rocksalt strontium telluride; SCAN; calculated direct gap E_g,dir: 2.879 eV; vs experiment: smallest direct gap 3.6 eV (optical spectroscopy)
TaVN2 (tantalum vanadium nitride) (P-6m2, No. 187); MACE-MPA-0 (machine-learned potential); single-crystal elastic constant C44: 57.01 GPa; Poisson's ratio from the Hill-averaged bulk and shear moduli: 0.320; aggregate compressional wave velocity V_P: 6.038 km/s; speed of sound (shear waves, polycrystal): 3.109 km/s; Θ_D (elastic): 482.1 K
CdZnO2 (P3m1), (11-20) surface, 6.9 Å film; DFT-PBE; VBM depth below vacuum: 5.8 eV
GaAlAs2 (gallium aluminum arsenide) (Cm, No. 8), (0 1 0) facet, 6.0 Å film; DFT-PBEsol; mean nearest-neighbor separation: 2.453 angstrom; slab thickness d between the centres of the outermost atoms: 4.515 angstrom; minimum distance between any two atoms: 2.436 angstrom
CsSeO4 (I41/amd), (001) surface, 7.3 Å film; DFT-PBEsol; density of states within about 0.2 eV of the Fermi energy: 1.348 states/eV per atom
LiIrGa2 intermetallic (Fm-3m, No. 225); DFT (LDA); density of states within about 0.4 eV of the Fermi energy: 0.393 states/eV per atom
silicon-II, (1 1 0) facet, 8.5 Å film; DFT (LDA) (remark: doubtful: the k-mesh, or the interpolation on it, may be too coarse); density of states within about 0.2 eV of the Fermi energy: 0.480 states/eV per atom
GaAlP2 (gallium aluminum phosphide) (P3m1, No. 156), (11-20) facet, 3.8 Å film; TPSS; electron affinity χ: 3.7 eV
WTe2 (tungsten ditelluride), Sb_Te defect in a sheet, under +1% of biaxial strain in its plane, 12.5% Sb; DFT-PBEsol; M_tot per cell: 0.923 μ_B; largest single-site spin moment (m_max): 0.116 μ_B
B1 lead sulfide, (0 0 1) facet, 11.8 Å film; DFT-PBEsol; VBM depth below vacuum: 4.4 eV; vs experiment: PbS (Fm-3m): ionisation energy 5 eV (photoemission threshold)
HfZr3O8 (hafnium zirconium oxide) (I-42m, No. 121); DFT (LDA); calculated maximum bandgap in the neighbourhood of the Fermi energy: 4.048 eV; calculated gap between the highest occupied and lowest unoccupied levels: 4.048 eV
orthorhombic magnesium germanium nitride (Pna2_1, No. 33); DFT-PBEsol; V/N: 12 Å^3/atom
K2MgZnF6 (Fm-3m); SevenNet-l3i5 (machine-learned potential); polycrystalline shear modulus in the Voigt-Reuss-Hill approximation: 37.30 GPa; Young's modulus E in the Hill approximation: 95.00 GPa; frequency of the highest optical mode at Γ in the computed cell: 492.9 1/cm; Poisson's ratio from the Hill-averaged bulk and shear moduli: 0.273; aggregate compressional wave velocity V_P: 5.917 km/s; speed of sound (shear waves, polycrystal): 3.304 km/s
AuAg3 intermetallic (P-6m2, No. 187), Au_Ag (q = 0) defect (next to 12 Ag), 36-atom cell, Ag-rich; DFT-PBEsol; defect formation enthalpy ΔH_f: -0.1 eV
polar orthorhombic zirconia; r²SCAN0; calculated energy band gap: 6.7 eV; vs experiment: ZrO2 (phase not stated): band gap 5.8 eV (gate oxide)
CoAg intermetallic (P-6m2, No. 187); DFT-PBEsol; net magnetization: 0.8 μB per atom
SiO2 (silica) (P1, No. 1), Ga_Si defect (site 1 of 4), 1 in 8; DFT (r2SCAN); M_tot per cell: 1 μ_B; largest single-site spin moment (m_max): 0.230 μ_B
KCl (potassium chloride), Se_Cl defect, 1 in 16; DFT-PBE; M_tot per cell: 1 μ_B; largest single-site spin moment (m_max): 0.351 μ_B
MgCdZn2Te4 (magnesium cadmium zinc telluride) (Cm, No. 8); PBE0@PBE; calculated direct gap E_g,dir: 2.783 eV
TiWC (titanium tungsten carbide) (P3m1, No. 156), Hf_Ti defect, 1 in 9; DFT-PBEsol; density of states within about 0.4 eV of the Fermi energy: 0.446 states/eV per atom
PtPdTe4 (platinum palladium telluride) (P2_1/c, No. 14); PET-MAD-S 1.6+D3(BJ) (machine-learned potential); ΔH_f: -0.3 eV per atom
Cd3SSeTe (Cm, No. 8), (0 1 0) facet, 4.4 Å film; DFT-PBE; calculated direct gap E_g,dir: 1.998 eV
Pt2Au intermetallic (C2/c, No. 15); LAK (remark: doubtful: it includes the strain energy of another functional's geometry); ΔH_f: 0.1 eV per atom
Mg4SnGeSi2N8 (P1); DFT (LDA) (remark: doubtful: it includes the strain energy of another functional's geometry); alloy formation enthalpy from the Pc parent compounds Mg2GeSiN4 and Mg2SnSiN4: 7.969 meV per atom